Crystal; Symmetry; Case; Functional; Remark; ΔHf [eV/atom]; observed
tetragonal Sc2PdAu; P4/mmm, no. 123; -; DFT-r2SCAN; -; -0.90; -
trigonal TiCo2PtSi5; P3m1, no. 156; -; DFT (LDA); doubtful: it includes the strain energy of another functional's geometry; -0.66; -
rhombohedral CaYSeS; R3m, no. 160; -; MS2; doubtful: it includes the strain energy of another functional's geometry; -2.10; -
Be2CdZnSe4; I-42m; -; DFT-r2SCAN; -; -0.81; -
Mn2MoSeTe5; Cm; -; rVV10; doubtful; -0.10; -
tetragonal V2Co4PtGeSi4; I4mm, no. 107; -; DFT-r2SCAN; doubtful: it includes the strain energy of another functional's geometry; -0.36; -
C20H8Cl2Mn2O8S2; P-1; -; r2SCAN+rVV10; -; -0.39; -
tetragonal ZnCd2HgS4; I-42m, no. 121; -; DFT-PBEsol; -; -0.55; -
K2HgTiSe4; I-42m; -; TPSS; -; -0.98; -
hexagonal CaAuAs; P-6m2, no. 187; -; RPA@r2SCAN; doubtful: it includes the strain energy of another functional's geometry; -0.83; -
CuV4AlTe8; P-42m; -; DFT-PBEsol; -; 0.02; -
cubic TiIrCu4; F-43m, no. 216; -; DFT-r2SCAN; -; -0.19; -
Hf6ZnBi2; P-62m; -; rev-vdW-DF2; doubtful: it includes the strain energy of another functional's geometry; -0.20; -
tetragonal LaNiSb2; P4/nmm, no. 129; -; DFT-HSE06; doubtful: it includes the strain energy of another functional's geometry; -0.90; -
tetragonal BaCaPt; P4/nmm, no. 129; -; BLYP; -; -0.92; -
monoclinic InGeSb; Cm, no. 8; -; optB86b-vdW; doubtful: it includes the strain energy of another functional's geometry; 0.08; -
tetragonal W2AuAl; I4/mmm, no. 139; -; SCAN+rVV10; -; 0.06; -
tetragonal Nb4AlSn; I422, no. 97; -; MACE-MPA-0 (machine-learned potential); -; -0.06; -
tetragonal Ti2TaNbCo2Al10; I4/mmm, no. 139; -; DFT (LDA); doubtful: it includes the strain energy of another functional's geometry; -0.27; -
ThSnTe3; P21/m; -; DFT-r2SCAN; -; -0.96; -
hexagonal Ag3Sn; P6_3/mmc, no. 194; -; SCAN+rVV10; -; 0.00; Ag3Sn (Pmmn): formation enthalpy = -18.76 kJ/mol (298.15 K, solid-state EMF at 327-427 K)
orthorhombic AgAuGa2Se4; Aem2, no. 39; -; optPBE-vdW; doubtful: it includes the strain energy of another functional's geometry; -0.32; -
Pt2NiAgCo8; P2/m; -; DFT-HSE06; doubtful: it includes the strain energy of another functional's geometry; -0.13; -
pyrochlore Sc2Si2O7; Fd-3m; -; optPBE-vdW; doubtful: it includes the strain energy of another functional's geometry; -3.29; -
TaCu2In; P4/mmm; -; DFT-HSE06; doubtful: it includes the strain energy of another functional's geometry; 0.11; -
trigonal MoTiSiC3; P3m1, no. 156; -; DFT-PBEsol; -; 0.14; -
orthorhombic BeZn3TeS3; Imm2, no. 44; ordered Cm structure with 42% unlike-atom pairs; PET-MAD-S 1.6 (machine-learned potential); -; -0.87; -
VWTa2C4; R-3m; -; OFR2; -; -0.44; -
monoclinic Mg4Hg2SeTe5; Cm, no. 8; -; DFT-PBEsol; -; -0.63; -
rhombohedral NiGeO3; R-3, no. 148; ordered R-3 structure with 62% unlike-atom pairs; N12; "not the ground state; doubtful: it includes the strain energy of another functional's geometry"; -1.14; -
tetragonal V7Ge; I4/mmm, no. 139; -; DFT-r2SCAN; -; -0.15; -
Sr2Pd2Ag; Immm; -; DFT-r2SCAN; -; -0.56; -